In5GaSbBi5 (space group Pmm2) was studied in revPBE+D3(BJ), where its electronic DOS in a window of about ±0.4 eV centered on the Fermi energy equals 0.345 states/eV per atom.
Ga2AlN3 (space group Cm) ((001) biaxial strain, ε = +1.5%) was studied in PBEsol, where its cell parameter a equals 11.79 Å, its unit-cell parameter b equals 3.205 Å, its lattice parameter c equals 7.417 Å, its density ρ equals 5.120 g/cc, its mean nearest-neighbor separation equals 1.926 Å and its smallest first-neighbour distance of gallium equals 1.937 Å.
BaCaZr2O6 (space group P4/mmm) (initial symmetry P4/mmm, configuration 2) was studied in HSE06@PBE, where its calculated minimum vertical band gap equals 5.481 eV.
SnHfSi2O8 (space group Cmmm) (on the lattice of SnGeSi2O8) was studied in HSEsol, where its calculated minimum vertical band gap equals 5.131 eV.
Within PET-OMAD-S (machine-learned potential), SnSiO4 (space group Cmmm) ((001) biaxial strain, ε = +1.6%) (remark: without LO-TO splitting) is found to have a highest-frequency Γ mode without LO–TO splitting of 791 1/cm.
MoCoNi2 (space group F-43m) was studied in SevenNet-l3i5 (machine-learned potential), where its volume equals 12.0 Å^3/atom.
AgAuCoO2 (space group C2/c) was studied in PBE+U, where its maximum site-projected spin moment equals 2.670 Bohr magnetons.
Within PET-OMat-S (machine-learned potential), NiAs-type TiSb is found to have a volume of 22.3 Å^3/atom. As measured, TiSb (P63/mmc) has a volume of 22.91 Å³/atom (diffraction).